{"formula": "NbPS", "sg": "Immm", "xc": "DFT-PBEsol", "lattice constant a [Å]": 3.396, "unit cell dimension b [Å]": 4.685, "lattice constant c [Å]": 11.89, "density ρ [g/cc]": 5.474, "mean NN distance [Å]": 2.449, "shortest interatomic distance d_min [Å]": 2.224, "observed": "a = 3.438, b = 4.725, c = 11.88 Å (diffraction, on the paper's own axes), density = 5.29 g/cm³ (powder)"}
{"formula": "δ-titanium dihydride", "case": "Bi_Ti center, 1 in 8", "xc": "DFT-PBE", "lattice constant a [Å]": 4.558, "average distance from the dopant site to its 8 nearest neighbors [Å]": 2.477, "volume change per atom [%]": 9.478}